Fe3Ga2Si4 [Cmcm] by DFT-r2SCAN -> unit-cell parameter a 3.599 Å, b lattice parameter 12.18 Å, unit cell dimension c 10.07 Å, calculated density 6.311 g/cm^3, mean nearest-neighbour (NN) spacing 2.359 Å, avg. distance from Si to its 7 NNs 2.422 Å
Ba2Au7Bi [P-4m2] by DFT-r2SCAN -> unit-cell parameter a 4.537 Å, unit cell dimension c 12.28 Å
SrHfCu4Al2 [P-6m2] by DFT-r2SCAN -> unit-cell parameter a 4.257 Å, unit cell dimension c 9.017 Å
BaPd2Al [R-3m], point defect Ga_Al, substitution level 1/8 by DFT-r2SCAN -> unit-cell parameter a 4.392 Å, unit cell dimension c 17.07 Å, average distance from the impurity site to the 6 nearest atoms 2.596 Å, atomic volume change ΔΩ/Ω_0 -0.054 %
LaY3As4 [Cmmm] by DFT-r2SCAN -> unit-cell parameter a 8.375 Å, b lattice parameter 11.84 Å, unit cell dimension c 4.189 Å
Ti8AlSb2 [C2/m] by DFT-PBEsol -> unit-cell parameter a 14.48 Å, b lattice parameter 4.121 Å, unit cell dimension c 6.897 Å, calculated density 5.720 g/cm^3, mean nearest-neighbour (NN) spacing 2.748 Å, angle between the a and c axes of the conventional cell 112.8 °
Ti6BSb2 [P-62m] by DFT-r2SCAN -> unit-cell parameter a 7.012 Å, unit cell dimension c 3.534 Å, calculated density 5.976 g/cm^3, mean nearest-neighbour (NN) spacing 2.550 Å, avg. distance from Ti to its 2 NNs 2.545 Å
Sr2Ca2Mg [I4/mmm] by DFT-r2SCAN -> unit-cell parameter a 4.223 Å, unit cell dimension c 24.31 Å, calculated density 2.142 g/cm^3, mean nearest-neighbour (NN) spacing 3.723 Å, shortest nearest-neighbor distance 3.622 Å
Hf3Si2 [P4/mbm] by DFT-r2SCAN -> unit-cell parameter a 7.006 Å, unit cell dimension c 3.655 Å, calculated density 10.95 g/cm^3, mean nearest-neighbour (NN) spacing 2.622 Å, shortest nearest-neighbor distance 2.450 Å; vs expt.: a = 6.988, c = 3.675 Å (X-ray diffraction), density 10.92 g/cm³ (U3Si2 type)
Sn2Si9C [P3m1] by DFT-r2SCAN -> unit-cell parameter a 3.841 Å, unit cell dimension c 19.23 Å
BaCu2P2 [I4/mmm] by DFT-r2SCAN -> unit-cell parameter a 3.986 Å, unit cell dimension c 12.12 Å, calculated density 5.630 g/cm^3, mean nearest-neighbour (NN) spacing 2.541 Å, shortest nearest-neighbor distance 2.340 Å
KTaO3 [Pm-3m] by DFT-HSE06 -> unit-cell parameter a 3.988 Å; vs expt.: a = 3.99 Å (perovskite, cubic perovskite cell)
InSnI3 [Cmcm], point defect Se_I (site 2 of 2), substitution level 1/18 by DFT-PBEsol -> unit-cell parameter a 4.472 Å, b lattice parameter 14.77 Å, unit cell dimension c 11.53 Å, average distance from the impurity site to the 4 nearest atoms 2.934 Å, atomic volume change ΔΩ/Ω_0 -0.403 %
Ba3Zn2P4 [C2/m], In substituting for Zn, 1 in 8 by DFT-r2SCAN -> unit-cell parameter a 16.54 Å, b lattice parameter 4.401 Å, unit cell dimension c 7.076 Å, average distance from the impurity site to the 4 nearest atoms 2.628 Å, atomic volume change ΔΩ/Ω_0 1.066 %
K2NaSbO4 [I-4] by DFT-r2SCAN -> unit-cell parameter a 6.173 Å, unit cell dimension c 7.609 Å
Ge5Si5C2 [P3m1] by DFT-r2SCAN -> unit-cell parameter a 3.686 Å, unit cell dimension c 18.24 Å
Ag2HgSnS3Te [Cm] by DFT-HSE06 -> unit-cell parameter a 8.501 Å, b lattice parameter 8.254 Å, unit cell dimension c 7.420 Å
MgCd3Se3Te [P3m1] by DFT-HSE06 -> unit-cell parameter a 4.393 Å, unit cell dimension c 14.32 Å, calculated density 5.035 g/cm^3, mean nearest-neighbour (NN) spacing 2.671 Å, shortest nearest-neighbor distance 2.631 Å
3R β-CuCNS [R3m], point defect Sb_S, substitution level 1/8 by DFT-r2SCAN -> unit-cell parameter a 3.844 Å, unit cell dimension c 16.50 Å, average distance from the dopant site to its nearest neighbor 2.084 Å, atomic volume change ΔΩ/Ω_0 3.765 %
Na2HSI [P-1], point defect Se_S, substitution level 1/6 by DFT-HSE06 -> unit-cell parameter a 7.205 Å, b lattice parameter 4.548 Å, unit cell dimension c 7.913 Å, average distance from the dopant site to its nearest neighbor 1.471 Å, atomic volume change ΔΩ/Ω_0 1.190 %
RbCeS2 [R-3m] by DFT-PBEsol -> unit-cell parameter a 4.162 Å, unit cell dimension c 22.68 Å, calculated density 4.241 g/cm^3, mean nearest-neighbour (NN) spacing 2.951 Å, avg. distance from Ce to its 6 NNs 2.828 Å; vs expt.: a = 4.252, c = 22.914 Å (alpha-NaFeO2 type delafossite, 300 K, synchrotron x-ray and neutron powder co-refinement)
CdHg3Se3Te [R3m], point defect S_Te, substitution level 1/4 by DFT-r2SCAN -> unit-cell parameter a 8.805 Å, unit cell dimension c 10.80 Å, average distance from the impurity site to the 4 nearest atoms 2.574 Å, atomic volume change ΔΩ/Ω_0 -2.041 %
Ta2Fe3Ni [R-3m] by DFT-PBEsol -> unit-cell parameter a 4.694 Å, unit cell dimension c 11.78 Å
ScNi6Si6 [P-31m], point defect Mn_Ni, substitution level 1/18 by DFT-r2SCAN -> unit-cell parameter a 4.912 Å, unit cell dimension c 7.550 Å, average distance from the impurity site to the 10 nearest atoms 2.429 Å, atomic volume change ΔΩ/Ω_0 0.145 %
Co2Si [Pnma] by DFT-r2SCAN -> unit-cell parameter a 4.854 Å, b lattice parameter 3.704 Å, unit cell dimension c 6.966 Å; vs expt.: a = 4.906, b = 3.729, c = 7.09 Å (powder, Guinier X-ray diffraction, on the paper's own axes)
KRhSe2 [R3m] by DFT-r2SCAN -> unit-cell parameter a 3.838 Å, unit cell dimension c 21.64 Å, calculated density 5.413 g/cm^3, mean nearest-neighbour (NN) spacing 2.705 Å, shortest nearest-neighbor distance 2.529 Å
Ti3Ni4Si4 [C2/m] by DFT-r2SCAN -> unit-cell parameter a 7.287 Å, b lattice parameter 12.11 Å, unit cell dimension c 3.705 Å
TaPtSSe3 [P3m1] by r2SCAN+D3(BJ) -> unit-cell parameter a 3.567 Å, unit cell dimension c 11.77 Å
Pd2CuSn [P4/mmm] by DFT-r2SCAN -> unit-cell parameter a 3.975 Å, unit cell dimension c 7.801 Å
WPd3Cu2 [P4/mmm], point defect Ag_Cu, substitution level 1/8 by DFT-r2SCAN -> unit-cell parameter a 2.766 Å, unit cell dimension c 11.06 Å, average distance from the impurity site to the 12 nearest atoms 2.730 Å, atomic volume change ΔΩ/Ω_0 1.843 %
Ta2NiAl3 [R-3m], point defect Si_Al, substitution level 1/12 by DFT-r2SCAN -> unit-cell parameter a 5.062 Å, unit cell dimension c 11.73 Å, average distance from the impurity site to the 6 nearest atoms 2.481 Å, atomic volume change ΔΩ/Ω_0 -1.002 %
Mg2Rh3In [P4/mmm], point defect Al_In, substitution level 1/4 by DFT-r2SCAN -> unit-cell parameter a 3.121 Å, unit cell dimension c 9.287 Å, average distance from the impurity site to the 8 nearest atoms 2.640 Å, atomic volume change ΔΩ/Ω_0 -1.710 %